First-principles data

[r2SCAN+D3(BJ)] PtTe2 (Pnma): electronic DOS in a window of about ±0.4 eV centered on the Fermi energy = 0.377 states/eV per atom, energy relative to the 1T phase = 64.16 meV/atom
[vdW-DF3-opt1] triclinic C4H10O (P1, no. 1): calculated bandgap = 5.82 eV
[r2SCAN meta-GGA] orthorhombic Hf2NbTl (Cmcm, no. 63): bulk modulus = 122 GPa
[r2SCAN meta-GGA] ZnAs2 (Pna21): electron effective mass m* = 0.47 mₑ; vs experiment: ZnAs2 (monoclinic, P21/c): electron mass 0.35 m_e
[WC] CrPt12 (Im-3) (remark: not the ground state): net magnetization = 0.08 μB per atom
[SevenNet-l3i5 (machine-learned potential)] rhombohedral Al6N5As (R3, no. 146): average volume per atom = 12.2 Å³/atom
[WC] tetragonal FeGaAl (I4mm, no. 107): average volume per atom = 12.7 Å³/atom
[GGA-PBEsol] tetragonal TaIr2Al5 (I4/mmm, no. 139): bulk modulus = 171 GPa
[GGA-PBEsol] orthorhombic MnFeNi2 (Pmmm, no. 47), +1.5% uniaxial strain along [001] (remark: not the ground state; doubtful): d_max from Ni to its first coordination shell = 2.505 angstrom
[TM] monoclinic Ti3Se4 (C2/m, no. 12), at 6 GPa: net magnetization = 0.02 μB per atom
[vdW-DF3-opt2] monoclinic C5H14ClN3 (P2_1/c, no. 14), at 2 GPa: average volume per atom = 7.6 Å³/atom; vs experiment: C5H14ClN3 (P21/c) at ambient pressure: volume 8.96 Å³/atom (143 K, diffraction)
[MACE-MPA-0+D3(BJ) (machine-learned potential)] InAl3Se4 (P63mc): lowest optical-branch frequency at the BZ center (negative for an imaginary mode) = 14.47 1/cm
[BEEF-vdW] B11 TiAu (P4/nmm, no. 129): average volume per atom = 17.4 Å³/atom; vs experiment: TiAu (Pm-3m): volume 17.23 Å³/atom (diffraction)
[GGA-PBEsol] trigonal BeCd5Se6 (P3m1, no. 156): formation energy from the elements = -0.53 eV per atom
[TASK] monoclinic ZrSn2S4Se2 (Cm, no. 8): orientationally averaged effective hole mass (harmonic average) = 0.498 mₑ
[r2SCAN meta-GGA] rhombohedral Sc4Pt2PdNi (R-3m, no. 166): crystal density = 8.813 g/cm^3, average nearest-neighbor distance = 2.779 angstrom, lattice parameter a = 4.609 angstrom, lattice parameter c = 22.58 angstrom, ⟨dNN⟩ (Ni site, 8-fold coordination) = 2.798 angstrom